DFT results

| Compound | Space group | System | Method | Remark | Result | measured |
|---|---|---|---|---|---|---|
| FeVMoO$_7$ (iron vanadium molybdenum oxide) | P$\bar{1}$, no. 2 | - | HSE | - | formation energy -2.0 eV per atom | - |
| KInO$_2$ (potassium indium oxide) | R$\bar{3}$m, no. 166 | - | the study of doping limits (r2SCAN, against HSE06's band edges) | - | n-type doping limit below the conduction-band bottom -0.55 eV; p-type doping limit above the valence-band top 0.61 eV | - |
| Hf-Co-Cd compound Hf$_4$Co$_2$Cd$_5$ | P2/m, no. 10 | - | BEEF-vdW | - | formation energy -0.1 eV per atom | - |
| AsSe$_2$ | C2, no. 5 | - | r2SCAN+D4 | - | volume 27 Å³ per atom | - |
| ScMnSi$_2$ (scandium manganese silicide) | Pbam, no. 55 | compare: mixture | DFT-LDA | - | volume in LDA 13.58 Å³ per atom; formation energy in LDA -0.735 eV per atom; largest moment on an atom in LDA 0.00 μB | - |
| SrTeO$_4$ (strontium tellurate) | Pbcn, no. 60 | - | r2SCAN+rVV10 | - | volume 15 Å³ per atom | volume = 15.40 Å³/atom (295 K, diffraction) |
| Zr$_2$Ni$_3$As$_3$ (zirconium nickel arsenide) | Pnma, no. 62 | - | r²SCAN | - | formation energy -0.9 eV per atom | - |
| Ti5Rh6In | P2/m | - | r2SCAN+rVV10 | - | magnetic moment 0.0 μB per atom | - |
| IrSb2 | P21/c | - | a search for surface states (r2SCAN) | may differ on a face or cut of like energy | computed semilocal surface band gap 0.00 eV | - |
| AlB2-type ZrB2 | P6/mmm | - | GGA-PBEsol | - | volume 10 Å³ per atom | volume = 10.18 Å³/atom (diffraction) |
| CaSe$_2$O$_6$ | P2$_1$/c, no. 14 | - | HSE | - | volume 17 Å³ per atom | - |
| Pb7CdSn24Te32 | R3m | - | HSEsol | - | magnetic moment 0.0 μB per atom | - |
| Rh$_7$Ge (rhodium germanide) | Fm$\bar{3}$m, no. 225 | - | r²SCAN | - | share of the equilibrium shape on {100} 9.8 % | - |
| LaAuSb (lanthanum gold antimonide) | P6$_3$/mmc, no. 194 | - | r²SCAN | - | magnetic moment 0.0 μB per atom | - |
| Mg-Ag-Au compound MgAg$_2$Au | I4/mmm, no. 139 | (112) surface plane | r²SCAN | - | work function 4.4 eV | - |
| Ca7GeRu16O48 | Cm | - | r²SCAN | - | formation energy -1.6 eV per atom | - |
| Ta$_{63}$ReN$_{64}$ (tantalum rhenium nitride) | I4/mmm, no. 139 | - | r²SCAN | - | formation energy -1.0 eV per atom | - |
| Zn$_2$Si$_2$AsP$_3$ | C2, no. 5 | - | HSE | - | computed least direct gap 1.88 eV | - |
| BiFe(BO$_3$)$_2$ | R$\bar{3}$, no. 148 | neutral O vacancy defect (VO), O-rich | r2SCAN+U | - | formation energy 3.7 eV | - |
| Ba5Au2O8 | I4/mmm | - | HSE | - | computed band gap 2.9 eV | - |
| Sr3Bi2O | Pbam | (010) surface, slab: large | the study of adsorption in HSE06 (starting from r2SCAN's structures) | at this coverage | adsorption energy of H by HSE06 -0.57 eV | - |
| Hf-Pd-Au compound HfPd$_4$Au$_4$ | I4/mmm, no. 139 | (210) surface plane | RPBE | - | work function 4.6 eV | - |
| double perovskite La$_2$MgSnO$_6$ | - | - | r²SCAN | - | shear modulus 78 GPa; Young's modulus 198 GPa | - |
| As2Te2Se | R-3m | - | r2SCAN+rVV10 | - | volume 27 Å³ per atom | - |